Computed values

Crystal	Space group	Case	Theory	Remark	Result	observed
(101) Ti4NbGa3 surface	I4/mcm	slab thickness = 4.5 Å	SevenNet-0 (machine-learned potential)	-	surface energy 1.6 J/m2	-
(100) zirconium diselenide surface	Pca21	slab thickness = 13.3 Å	HSE06@PBE	-	computed smallest direct gap 1.966 eV	bulk ZrSe2 (P-3m1): smallest direct gap 1.61 eV
Rb2MnBr4	I4/mmm	-	PBEsol+DMFT	-	largest lasting moment of a d shell in the paramagnet 4.853 μB; largest instantaneous moment of a d shell 4.867 μB	-
(0001) aluminum surface	R-3m	slab thickness = 14.0 Å	SCAN+rVV10	doubtful	density of states within about 0.2 eV of the Fermi level 0.404 states/eV per atom	-
alpha-Ti3C2Si	-	Na_{Si}, 1 in every 8 substituted	SG4	-	density of states within about 0.4 eV of the Fermi level 0.372 states/eV per atom	-
(100) Sc2Ge surface	P4/nmm	slab thickness = 10.1 Å	DFT-PBEsol	-	density of states within about 0.2 eV of the Fermi level 1.119 states/eV per atom	-
Sc3VO6	R-3	-	WC	-	largest spin moment on one atom 1.804 μB	-
Hf3Zr2TiAg6	Cmm2	-	DFT-HSE06	-	volume 19 Å³/atom	-
Cu3AsS4	I-42m	Ge substituting for Cu (site 1 of 2), 1 in 12	DFT-PBEsol	-	density of states within about 0.4 eV of the Fermi level 0.330 states/eV per atom	-
(010) Rb3LuF6 surface	C2/m	slab thickness = 6.6 Å	DFT-r2SCAN	-	ionization potential 6.3 eV	-
Ta4Nb3C7	R-3m	-	DFT-HSE06	-	formation energy -0.7 eV/atom	-
NaMoTl2F6	Fm-3m	Pb_{Tl}, 1 in every 6 substituted	r2SCAN+rVV10	-	computed widest gap near the Fermi level 0.710 eV; computed gap between filled and empty levels 0.000 eV	-